{"formula": "(100) HfCo4As2 surface", "sg": "P4_2/mnm, no. 136", "case": "3.5 Å thick film", "xc": "r2SCAN meta-GGA", "net magnetization [μ_B/atom]": 1.12}
{"formula": "Y4GeBi2Te", "sg": "P2/m, no. 10", "case": "iodine incorporated on the tellurium sublattice, 1/4 substitution", "xc": "SG4", "density of states within about 0.4 eV of the Fermi energy [states/eV per atom]": 0.254}
{"formula": "Cu2C3S3", "sg": "P-1, no. 2", "xc": "r2SCAN meta-GGA", "formation energy [eV/atom]": -0.03}
{"formula": "Sn3Ge11Si2", "sg": "P3m1, no. 156", "case": "aluminum incorporated on the germanium sublattice (site 8 of 11), 1/33 substitution", "xc": "HSE06 hybrid DFT", "calculated energy separation between the highest filled and lowest empty states [eV]": 0.000}
{"formula": "AgCo2NiF8", "case": "(010)-oriented slab, ca. 10 Å thick, in the ordered crystal's own setting, outermost F sites occupied by Br", "xc": "DFT (PBEsol)", "vacuum work function [eV]": 5.73}
{"formula": "(010) Ba2Bi2O2Te3 surface", "sg": "C2/m, no. 12", "case": "4.3 Å thick film", "xc": "r2SCAN meta-GGA", "conduction band minimum below the vacuum level [eV]": 2.83}
{"formula": "Ba3NiO4", "sg": "R-3c", "xc": "vdW-DF2", "maximum local spin moment [μB]": 1.254}
{"formula": "SnAs4S7", "sg": "Cm, no. 8", "xc": "DFT (PBEsol)", "calculated band gap Eg [eV]": 0.50}
{"formula": "At2Br", "sg": "C2, no. 5", "case": "atomically thin sheet, layer count 2", "xc": "r2SCAN+D3(BJ)", "directional harmonic mean hole mass ⟨1/mh*⟩⁻¹ [m₀]": 1.075}
{"formula": "(100) ThFe2Si2 surface", "sg": "I4/mmm, no. 139", "case": "4.0 Å thick film", "xc": "r2SCAN meta-GGA", "remark": "doubtful", "vacuum work function [eV]": 4.16}
{"formula": "(10-10) HfRhGe surface", "sg": "P-62m, no. 189", "case": "5.7 Å thick film", "xc": "r2SCAN+SOC", "vacuum work function [eV]": 4.06}
{"formula": "lautite (CuAsS)", "xc": "DFT (PBEsol)", "unit-cell edge length a [angstrom]": 11.26, "length of lattice vector b [angstrom]": 3.755, "c lattice constant [angstrom]": 5.360, "D_calc [g cm⁻³]": 4.997, "average nearest-neighbour interatomic distance [angstrom]": 2.262, "minimum interatomic distance [angstrom]": 2.250, "experimental value": "a = 11.356, b = 3.754, c = 5.453 Å (diffraction, on the paper's own axes); CuAsS (lautite, Pna21): density = 4.878 g/cm³ (from X-ray cell)"}
{"formula": "HgZn2S3", "sg": "R3m, no. 160", "xc": "DFT-LDA", "remark": "doubtful: it includes the strain energy of another functional's geometry", "formation energy [eV/atom]": -0.63}
{"formula": "Cr2TeO6", "case": "(001)-oriented slab, with a thickness of about 9 Å", "xc": "HSE12s", "valence band maximum below the vacuum level [eV]": 8.54}
{"formula": "chalcopyrite ZnGeAs2", "sg": "I-42d", "case": "Fe substituting for Ge, 1 in 8", "xc": "r2SCAN meta-GGA", "net μ_spin per cell [μB]": 4, "maximum local spin moment [μB]": 3.381}
{"formula": "zinc-blende beryllium telluride", "case": "palladium incorporated on the beryllium sublattice, 1/27 substitution", "xc": "PBEsol+SOC", "remark": "doubtful: the moment doesn't fit the electron count, so bands are partly filled on this k-mesh", "net μ_spin per cell [μB]": 0.629, "maximum local spin moment [μB]": 0.151, "highest atom-resolved orbital moment mL in absolute value [μB]": 0.058}